Calculated properties

tin disulfide in #141, chlorine incorporated on the sulfur sublattice, 1 in 16 by GGA-PBE => length of lattice vector a 7.487 Å, avg. dopant–NN distance (3 neighbors) 2.811 Å, volume change per atom 1.091 %
Al$_3$AsBiSb in #156, (11$\bar{2}$0) facet, 4.3 Å film by DFT-LDA => ionization energy 5.3 eV
Au$_2$CuSn$_3$ in #164, (10$\bar{1}$0) facet, 3.7 Å film by GGA-PBEsol => work function φ 4.4 eV
ordered Mg$_{0.25}$Zn$_{0.75}$O in #156, (11$\bar{2}$0) facet, 8.1 Å film by HSE06 hybrid DFT => computed min. direct gap 3.342 eV [experiment: Mg0.25Zn0.75O (alloy, wurtzite, P63mc): band gap 3.8 eV (film, 300 K, optical absorption)]